- CrPSe3 [R-3]: r2SCAN+rVV10 largest local moment 2.92 μB, μ_0M_s 0.31 T, magnitude of the spin polarisation P at the Fermi energy 38 %, FM stabilisation energy against the most favourable competing order 5 meV per magnetic atom [measured: CrPSe3 (C2/m): ordered moment = 3.2 μB (for Cr, 25 K, neutron powder diffraction)]
- TaK<sub>2</sub>Cl<sub>6</sub> [P2<sub>1</sub>/c, no. 14]: r2SCAN+rVV10 largest local moment 0.55 μB, μ_0M_s 0.05 T, FM stabilisation energy against the most favourable competing order 2 meV per magnetic atom
- MgMn3As2 [P4/nmm]: r2SCAN meta-GGA largest local moment 4.11 μB, μ_0M_s 0.34 T, magnitude of the spin polarisation P at the Fermi energy 85 %, FM stabilisation energy against the most favourable competing order -130 meV per magnetic atom
- FeLiRb<sub>2</sub>Cl<sub>6</sub> [Fm-3m, no. 225]: r2SCAN+U+rVV10 largest local moment 4.07 μB, μ_0M_s 0.00 T, FM stabilisation energy against the most favourable competing order -10.1 meV per magnetic atom
- TaTiO<sub>4</sub> [Cmmm, no. 65]: r2SCAN+rVV10 largest local moment 0.47 μB, μ_0M_s 0.15 T, magnitude of the spin polarisation P at the Fermi energy 74 %, FM stabilisation energy against the most favourable competing order 22 meV per magnetic atom
- VO [P6<sub>3</sub>/mmc, no. 194]: r2SCAN+U+rVV10 largest local moment 2.10 μB, μ_0M_s 0.00 T, FM stabilisation energy against the most favourable competing order -528.4 meV per magnetic atom
- Rb5Sc3Mo2S10 [C2/m]: r2SCAN meta-GGA largest local moment 1.96 μB, μ_0M_s 0.00 T, FM stabilisation energy against the most favourable competing order -24 meV per magnetic atom
- BeNi<sub>12</sub>La [Fm-3c, no. 226]: r2SCAN+rVV10 (remark: the magnetic order is undecided) largest local moment 0.68 μB, μ_0M_s 0.49 T, magnitude of the spin polarisation P at the Fermi energy 70 %
- V<sub>2</sub>BaCl<sub>6</sub> [P-31m, no. 162]: r2SCAN+U (remark: the magnetic order is undecided) largest local moment 2.52 μB, μ_0M_s 0.28 T, FM stabilisation energy against the most favourable competing order -0.1 meV per magnetic atom
- IrCuF<sub>6</sub> [P-1, no. 2]: r2SCAN meta-GGA largest local moment 0.75 μB, μ_0M_s 0.24 T, FM stabilisation energy against the most favourable competing order 8 meV per magnetic atom
- Sc<sub>2</sub>CeSi<sub>2</sub>H [I4/mmm, no. 139]: r2SCAN meta-GGA largest local moment 0.85 μB, μ_0M_s 0.09 T, magnitude of the spin polarisation P at the Fermi energy 54 %, FM stabilisation energy against the most favourable competing order -25 meV per magnetic atom
- Fe<sub>2</sub>KCsS<sub>4</sub> [C2, no. 5]: r2SCAN meta-GGA largest local moment 3.48 μB, μ_0M_s 0.00 T, FM stabilisation energy against the most favourable competing order -394 meV per magnetic atom
- CrCs<sub>2</sub>F<sub>4</sub> [Immm, no. 71]: r2SCAN+U largest local moment 3.13 μB, μ_0M_s 0.00 T, FM stabilisation energy against the most favourable competing order -3.4 meV per magnetic atom
- FeRb<sub>3</sub>O<sub>3</sub> [C2/m, no. 12]: r2SCAN meta-GGA largest local moment 3.52 μB, μ_0M_s 0.00 T, FM stabilisation energy against the most favourable competing order -84 meV per magnetic atom
- NbCrTl<sub>2</sub>Cl<sub>6</sub> [C2/m, no. 12]: r2SCAN meta-GGA largest local moment 3.29 μB, μ_0M_s 0.00 T, FM stabilisation energy against the most favourable competing order -235 meV per magnetic atom
- gillespite-type CrSrSi<sub>4</sub>O<sub>10</sub>: r2SCAN+U (remark: the magnetic order is undecided) largest local moment 3.01 μB, μ_0M_s 0.00 T, FM stabilisation energy against the most favourable competing order 0.0 meV per magnetic atom
- perovskite TcCdO<sub>3</sub>: r2SCAN meta-GGA largest local moment 1.59 μB, μ_0M_s 0.00 T, FM stabilisation energy against the most favourable competing order -185 meV per magnetic atom
- TiFeCsO<sub>4</sub> [Ima2, no. 46]: r2SCAN+U largest local moment 3.69 μB, μ_0M_s 0.00 T, FM stabilisation energy against the most favourable competing order -213 meV per magnetic atom
- CuMnO<sub>5</sub>P [C2/c, no. 15]: r2SCAN meta-GGA largest local moment 3.30 μB, μ_0M_s 0.40 T, FM stabilisation energy against the most favourable competing order -25 meV per magnetic atom
- IrPtLi<sub>2</sub>Te<sub>4</sub> [P-3m1, no. 164]: r2SCAN meta-GGA largest local moment 0.23 μB, μ_0M_s 0.00 T, magnitude of the spin polarisation P at the Fermi energy 0.0 %, FM stabilisation energy against the most favourable competing order -2 meV per magnetic atom
- CrRb<sub>2</sub>F<sub>6</sub> [P6<sub>3</sub>mc, no. 186]: r2SCAN+rVV10 (remark: the magnetic order is undecided) largest local moment 1.61 μB, μ_0M_s 0.17 T, FM stabilisation energy against the most favourable competing order 0.0 meV per magnetic atom
- Fe<sub>2</sub>ReWB<sub>2</sub> [Pmn2<sub>1</sub>, no. 31]: r2SCAN meta-GGA largest local moment 2.19 μB, μ_0M_s 0.00 T, magnitude of the spin polarisation P at the Fermi energy 0.0 %, FM stabilisation energy against the most favourable competing order -14 meV per magnetic atom
- Zr3Ti2Cu3 [P63/mcm]: r2SCAN meta-GGA largest local moment 0.57 μB, μ_0M_s 0.00 T, magnitude of the spin polarisation P at the Fermi energy 0.0 %, FM stabilisation energy against the most favourable competing order -18 meV per magnetic atom
- LiMn3O2(BO3) [Pm]: r2SCAN+U largest local moment 3.96 μB, μ_0M_s 0.00 T, FM stabilisation energy against the most favourable competing order -116 meV per magnetic atom
- FeLi<sub>2</sub>O<sub>3</sub> [Fdd2, no. 43]: r2SCAN+U largest local moment 3.94 μB, μ_0M_s 0.00 T, FM stabilisation energy against the most favourable competing order -8.5 meV per magnetic atom
- CsCoF4 [Pmma]: r2SCAN+U largest local moment 3.07 μB, μ_0M_s 0.00 T, FM stabilisation energy against the most favourable competing order -113 meV per magnetic atom
- Ac<sub>2</sub>CuO<sub>4</sub> [I4/mmm, no. 139]: r2SCAN meta-GGA largest local moment 0.47 μB, μ_0M_s 0.00 T, FM stabilisation energy against the most favourable competing order -37 meV per magnetic atom
- FePCl<sub>8</sub> [F-43m, no. 216]: DFT (PBE) largest local moment 3.63 μB, μ_0M_s 0.00 T, FM stabilisation energy against the most favourable competing order -3 meV per magnetic atom
- TiFe<sub>2</sub>O<sub>5</sub> [C2/c, no. 15]: PBE+U largest local moment 3.74 μB, μ_0M_s 0.00 T, FM stabilisation energy against the most favourable competing order -188 meV per magnetic atom
- OsSrO<sub>3</sub> [Pnma, no. 62]: r2SCAN meta-GGA largest local moment 0.98 μB, μ_0M_s 0.38 T, magnitude of the spin polarisation P at the Fermi energy 90 %, FM stabilisation energy against the most favourable competing order 14 meV per magnetic atom
- MnRuO4 [Cmmm]: r2SCAN+U largest local moment 2.84 μB, μ_0M_s 0.20 T, magnitude of the spin polarisation P at the Fermi energy 73 %
- MnNi2Zn2 [R-3m]: r2SCAN meta-GGA largest local moment 3.61 μB, μ_0M_s 0.00 T, magnitude of the spin polarisation P at the Fermi energy 0.0 %, FM stabilisation energy against the most favourable competing order -13 meV per magnetic atom